How well do first-principles methods describe Sr3Fe2O5Br2 (I4/mmm)?

Néel temperature. Calculations give 540 K with r²SCAN linear response, Monte Carlo and 541 K with r2SCAN. In the lab it is 540 K (roughly, from the magnetic susceptibility, on a polycrystal).

Lattice constant a. Calculations give 3.881 Å with PBEsol and 3.925 Å with PBE+D3(BJ). Measurements give 3.96 Å (powder XRD).

Lattice constant c. Calculations give 25.56 Å with PBE+D3(BJ) and 25.88 Å with PBEsol. Measurements give 25.415 Å (diffraction) and 25.425 Å (powder XRD).

Volume. Calculations give 16.53 Å³/atom with r²SCAN+U+rVV10, 16.47 Å³/atom with r²SCAN+rVV10, 17.04 Å³/atom with r2SCAN, 18.3 Å³/atom with PBE, 15.3 Å³/atom with LDA, 16.4 Å³/atom with PBE+D3(BJ), 16.24 Å³/atom with PBEsol, 16.01 Å³/atom with HSE06+D3, 17.1 Å³/atom with r²SCAN+U and 17.62 Å³/atom with MACE-MPA-0 (machine-learned potential). Experiment gives 16.56 Å³/atom (diffraction).